First-principles data

vacancy-ordered double perovskite Rb2PtCl6 in Fm-3m by evGW0@r2SCAN => theoretical electronic band gap 4.81 eV
C14H24CoN2O15As4 in C2/c, monoclinic by r2SCAN+rVV10 => net magnetization 0.05 μB/atom
AuCu2Te6 in P-31m, trigonal by OFR2 => theoretical electronic band gap 0.00 eV
Ca2Y3ScO8 in Cm by MACE-MPA-0 (machine-learned potential) => bulk modulus B0 121 GPa
Cu3Pt2Ni in Pmmm, orthorhombic by rMS-RPBEl (remark: doubtful: it includes the strain energy of another functional's geometry) => heat of formation -0.10 eV per atom
VSn2S6 in C2/m by r2SCAN+D3(BJ) => heat of formation -0.69 eV per atom
Nb5Te4 in I4/m, tetragonal, uniaxially strained by +3% along [001] by r2SCAN meta-GGA => theoretical electronic band gap 0.00 eV
TlScK2I6 in R3, rhombohedral by BLYP (remark: doubtful: it includes the strain energy of another functional's geometry) => heat of formation -1.54 eV per atom
In2O3 in C2/m, at 2 GPa by DFT (PBEsol) => mean atomic volume 12.1 Å³ per atom [experimental value: In2O3 (R-3c) at ambient pressure: volume 12.61 Å³/atom (diffraction)]
ZnMg3S4 in P-43m, cubic by CHGNet 0.3.0 (machine-learned potential) => mean atomic volume 22.4 Å³ per atom
Hg4Te2SSe in Cm, monoclinic by PET-MAD-S 1.6 (machine-learned potential) (remark: without LO-TO splitting) => highest Γ-point phonon frequency 219 cm⁻¹
ZrAl2PbO6 in R32, rhombohedral by DFT (PBEsol) => mean atomic volume 10.4 Å³ per atom
SnCr2Ag2S6 in C2/m, monoclinic, C2/m ordering, 33% unlike pairs by MACE-MPA-0 (machine-learned potential) (remark: doubtful: the cells may differ in a second way, such as a distortion that only some of them made, so their differences needn't come from the stated change) => mean atomic volume 21.1 Å³ per atom
GaRuCl6 in R-3, rhombohedral, (0001)-plane biaxial strain: -3% by r2SCAN meta-GGA => net magnetization 0.12 μB/atom
Sn2Se3 in C2/c, on the lattice of Pb2Se3 by MGGAC => theoretical lowest direct band-gap energy E_dir 0.632 eV
InAgTe2 in I-42d, tetragonal by PET-OMAD-S+D3(BJ) (machine-learned potential) => bulk modulus B0 49 GPa [experimental value: bulk modulus 34.01 GPa (powder)]
Fe2BaSe4 in I4/m, tetragonal, (001)-plane biaxial strain: +1.5% by PET-OMat-S (machine-learned potential) (remark: not the ground state) => E_strain 2.364 meV per atom, mean in-plane normal stress in the tension-positive convention 0.984 GPa
Re2Ta2S7Te in P3m1, trigonal by rev-vdW-DF2 => heat of formation -0.72 eV per atom
Al2Cu5 in I4/mmm, tetragonal, P = 2.5 GPa by OFR2 => 589 nm reflectivity 63.43 %, refractive index at a wavelength of 589 nm 1.382, k at 589 nm 3.073, refractive index at a wavelength of 193 nm 1.278, k at 193 nm 1.956
BaSrLaTaO6 in Cm by sX-LDA => theoretical lowest direct band-gap energy E_dir 5.013 eV
C4H9N7 in P21/m, at 4 GPa by HSE06+D3(BJ) => theoretical lowest direct band-gap energy E_dir 6.168 eV
Sr2NiTaO6 in Fm-3m, spins ferromagnetic by r2SCAN+rVV10 (remark: doubtful: it includes the strain energy of another functional's geometry) => heat of formation -2.84 eV per atom
AgCo6Ni in P4/mmm, tetragonal by DFT (PBEsol) => bulk modulus B0 214 GPa
NiW3Ti2 in C2, monoclinic, P = 8 GPa by r2SCAN meta-GGA => a 5.178 Å, length of lattice vector b 7.919 Å, lattice parameter c 4.986 Å, theoretical density 13.15 g/cm^3, average distance from each atom to its closest neighbor 2.586 Å, min. Ti–1NN distance 2.585 Å
C4H3F2N in Pbca, at 1 GPa by r2SCAN+D3(BJ) => directionally averaged hole effective mass (harmonic mean) 2.320 m₀
Al5Pt2Ir3 in P4/mmm, tetragonal, (001)-plane biaxial strain: +2% by DFT-LDA => near-Fermi-level density of states (DOS, window half-width ≈ 0.2 eV) 0.287 states/eV per atom, mean in-plane normal stress in the tension-positive convention 2.332 GPa
TaTe3Se in Ama2, orthorhombic by r2SCAN meta-GGA => mean atomic volume 28.4 Å³ per atom
Mo2W2SSe7 in P3m1, trigonal, (0001)-plane biaxial strain: +1% by r2SCAN+rVV10 => mean atomic volume 20.7 Å³ per atom
CaBaSeTe in P2/m, monoclinic, Pm ordering, 67% unlike pairs by HSE06 hybrid DFT => theoretical electronic band gap 2.41 eV
Hg5ZnBe2S8 in C2, monoclinic by r2SCAN meta-GGA => me* 0.14 m₀
HfMo3W2N6 in P3m1 by MACE-MPA-0 (machine-learned potential) => C44 177.4 GPa, polycrystalline Poisson's ratio ν (Hill average) 0.294, longitudinal wave speed cL in a polycrystal 7.013 km/s, isotropic aggregate VS 3.791 km/s, θD from the mean sound velocity 578.1 K
YAgS2 in Amm2, orthorhombic by HSE06 hybrid DFT => theoretical lowest direct band-gap energy E_dir 2.751 eV